{"compound": "Ca4SnTe5", "space_group": "I4/mmm", "method": "r²SCAN", "lattice constant a [Å]": 4.516, "lattice constant c [Å]": 32.05, "density [g/cm³]": 4.660, "mean distance to the nearest neighbour [Å]": 3.193, "shortest distance from Te to its first shell of neighbours [Å]": 3.193, "longest distance from Te to its first shell of neighbours [Å]": 3.213}
{"compound": "CdGa3", "space_group": "Cmmm", "method": "r²SCAN", "lattice constant a [Å]": 6.305, "lattice constant b [Å]": 8.306, "lattice constant c [Å]": 2.914, "density [g/cm³]": 6.999, "mean distance to the nearest neighbour [Å]": 2.914, "shortest distance from Ga to its first shell of neighbours [Å]": 2.914}
{"compound": "MgHg2ZnTe4", "space_group": "P3m1", "method": "r²SCAN", "lattice constant a [Å]": 4.538, "lattice constant c [Å]": 14.94, "density [g/cm³]": 6.242, "mean distance to the nearest neighbour [Å]": 2.758}
{"compound": "YCo2Si2", "space_group": "I4/mmm", "system": "under 10 GPa pressure", "experimental value": "YCo2Si2 (I4/mmm) at ambient pressure: a = 3.888, c = 9.734 Å (powder, X-ray diffraction)", "method": "r²SCAN", "lattice constant a [Å]": 3.786, "lattice constant c [Å]": 9.518, "density [g/cm³]": 6.402, "mean distance to the nearest neighbour [Å]": 2.365, "shortest distance from Y to its first shell of neighbours [Å]": 2.941, "longest distance from Y to its first shell of neighbours [Å]": 3.041}
{"compound": "FeCo3Pd", "space_group": "P1", "system": "Cm-ordered", "method": "GGA-PBEsol", "lattice constant a [Å]": 2.558, "lattice constant b [Å]": 4.383, "lattice constant c [Å]": 5.634, "density [g/cm³]": 9.760, "mean distance to the nearest neighbour [Å]": 2.456}
{"compound": "Ba3NbFe2S9", "space_group": "P-3m1", "system": "under 0.5 GPa pressure", "method": "r²SCAN", "lattice constant a [Å]": 6.766, "lattice constant c [Å]": 8.351, "density [g/cm³]": 4.539, "mean distance to the nearest neighbour [Å]": 2.590, "shortest distance from Fe to its first shell of neighbours [Å]": 2.348, "longest distance from Fe to its first shell of neighbours [Å]": 2.422}
{"compound": "MnSbS2Br", "space_group": "C2/m", "system": "-2% biaxial strain in the (001) plane", "experimental value": "MnSbS2Br (C2/m): a = 12.669, b = 3.851, c = 9.585 Å (diffraction, on the paper's own axes)", "method": "r²SCAN", "lattice constant a [Å]": 12.46, "lattice constant b [Å]": 3.770, "lattice constant c [Å]": 9.788, "density [g/cm³]": 4.632, "mean distance to the nearest neighbour [Å]": 2.550, "shortest distance from Sb to its first shell of neighbours [Å]": 2.492}
{"compound": "Nb8Ru", "space_group": "I4/mmm", "method": "r²SCAN", "lattice constant a [Å]": 9.783, "lattice constant c [Å]": 3.267, "density [g/cm³]": 8.967, "mean distance to the nearest neighbour [Å]": 2.795, "shortest distance from Nb to its first shell of neighbours [Å]": 2.781, "longest distance from Nb to its first shell of neighbours [Å]": 3.300}
{"compound": "YNi2B2", "space_group": "Fddd", "method": "r²SCAN", "lattice constant a [Å]": 5.808, "lattice constant b [Å]": 9.067, "lattice constant c [Å]": 9.292, "density [g/cm³]": 6.187, "mean distance to the nearest neighbour [Å]": 2.109, "shortest distance from Y to its first shell of neighbours [Å]": 2.812}
{"compound": "KNaCu2TeSe", "space_group": "P-3m1", "method": "r²SCAN", "lattice constant a [Å]": 4.290, "lattice constant c [Å]": 18.09, "density [g/cm³]": 4.556, "mean distance to the nearest neighbour [Å]": 2.754, "shortest distance from Te to its first shell of neighbours [Å]": 2.478, "longest distance from Te to its first shell of neighbours [Å]": 2.478}
{"compound": "Ta2Mo5", "space_group": "I4/mmm", "method": "r²SCAN", "lattice constant a [Å]": 3.185, "lattice constant c [Å]": 22.39, "density [g/cm³]": 12.31, "mean distance to the nearest neighbour [Å]": 2.742}
{"compound": "C48H26N20", "space_group": "P-1", "experimental value": "a = 6.886, b = 10.615, c = 14.45 Å (single crystal, 200 K, single-crystal X-ray diffraction, on the paper's own axes)", "method": "rVV10", "lattice constant a [Å]": 6.777, "lattice constant b [Å]": 10.64, "lattice constant c [Å]": 14.20, "density [g/cm³]": 1.474, "mean distance to the nearest neighbour [Å]": 1.163, "shortest distance from N to its first shell of neighbours [Å]": 1.031}
{"compound": "Hf3ZrO8", "space_group": "Amm2", "system": "+3% (001) biaxial strain", "method": "r²SCAN", "lattice constant a [Å]": 3.691, "lattice constant b [Å]": 7.380, "lattice constant c [Å]": 10.30, "density [g/cm³]": 8.930, "mean distance to the nearest neighbour [Å]": 2.092, "shortest distance from Zr to its first shell of neighbours [Å]": 2.099}
{"compound": "ZnCd4S4Se", "space_group": "P1", "system": "-0.5% uniaxial strain along [010]", "method": "HSE", "lattice constant a [Å]": 5.861, "lattice constant b [Å]": 7.104, "lattice constant c [Å]": 7.167, "density [g/cm³]": 4.816, "mean distance to the nearest neighbour [Å]": 2.463, "shortest distance from S to its first shell of neighbours [Å]": 2.357}
{"compound": "Ag2Te2S", "space_group": "C2/m", "system": "under uniaxial strain of -1.5% in the [010] direction", "method": "r²SCAN", "lattice constant a [Å]": 17.56, "lattice constant b [Å]": 4.261, "lattice constant c [Å]": 7.282, "density [g/cm³]": 6.135, "mean distance to the nearest neighbour [Å]": 2.557, "shortest distance from S to its first shell of neighbours [Å]": 2.429}
{"compound": "In5P2As3", "space_group": "I-4m2", "method": "HSE", "lattice constant a [Å]": 4.259, "lattice constant c [Å]": 30.08, "density [g/cm³]": 5.239, "mean distance to the nearest neighbour [Å]": 2.602, "shortest distance from P to its first shell of neighbours [Å]": 2.573, "longest distance from P to its first shell of neighbours [Å]": 2.573}
{"compound": "Ba4CuAgAu2O8", "space_group": "I4/mmm", "system": "under 5 GPa pressure", "method": "r²SCAN", "lattice constant a [Å]": 5.457, "lattice constant c [Å]": 17.78, "density [g/cm³]": 7.793, "mean distance to the nearest neighbour [Å]": 2.134, "shortest distance from Au to its first shell of neighbours [Å]": 1.969, "longest distance from Au to its first shell of neighbours [Å]": 1.969}
{"compound": "Po3AsP", "space_group": "P2/c", "system": "+0.75% biaxial strain in the (100) plane", "method": "r²SCAN+D3(BJ)", "lattice constant a [Å]": 10.09, "lattice constant b [Å]": 8.268, "lattice constant c [Å]": 7.138, "density [g/cm³]": 8.176, "mean distance to the nearest neighbour [Å]": 2.789, "shortest distance from P to its first shell of neighbours [Å]": 2.704}
{"compound": "AgHgSI", "space_group": "Pmma", "experimental value": "a = 10.159, b = 4.648, c = 9.849 Å (diffraction, on the paper's own axes); AgHgSI (high-temperature orthorhombic): density = 6.7 g/cm³ (X-ray density)", "method": "r²SCAN", "lattice constant a [Å]": 10.30, "lattice constant b [Å]": 4.656, "lattice constant c [Å]": 9.971, "density [g/cm³]": 6.496, "mean distance to the nearest neighbour [Å]": 2.585, "shortest distance from S to its first shell of neighbours [Å]": 2.404}
{"compound": "In3Bi3Se7S", "space_group": "R3m", "method": "r²SCAN", "lattice constant a [Å]": 8.449, "lattice constant c [Å]": 20.45, "density [g/cm³]": 6.131, "mean distance to the nearest neighbour [Å]": 2.728, "shortest distance from Se to its first shell of neighbours [Å]": 2.681, "longest distance from Se to its first shell of neighbours [Å]": 2.975}
{"compound": "BaSr2CaS4", "space_group": "Cmmm", "method": "HSE", "lattice constant a [Å]": 8.563, "lattice constant b [Å]": 12.10, "lattice constant c [Å]": 4.272, "density [g/cm³]": 3.609, "mean distance to the nearest neighbour [Å]": 2.973, "shortest distance from Ba to its first shell of neighbours [Å]": 3.128}
{"compound": "Ti4IrNi3", "space_group": "R-3m", "method": "r²SCAN", "lattice constant a [Å]": 4.261, "lattice constant c [Å]": 20.97, "density [g/cm³]": 8.456, "mean distance to the nearest neighbour [Å]": 2.558, "shortest distance from Ir to its first shell of neighbours [Å]": 2.645, "longest distance from Ir to its first shell of neighbours [Å]": 2.933}
{"compound": "AgAlTe2", "space_group": "Fdd2", "method": "r²SCAN", "lattice constant a [Å]": 9.008, "lattice constant b [Å]": 9.008, "lattice constant c [Å]": 12.10, "density [g/cm³]": 5.278, "mean distance to the nearest neighbour [Å]": 2.675}
{"compound": "Ca3HfTiO7", "space_group": "I4mm", "system": "under 12 GPa pressure", "method": "r²SCAN", "lattice constant a [Å]": 3.887, "lattice constant c [Å]": 19.30, "density [g/cm³]": 5.221, "mean distance to the nearest neighbour [Å]": 2.032, "shortest distance from Ca to its first shell of neighbours [Å]": 2.158, "longest distance from Ca to its first shell of neighbours [Å]": 2.789}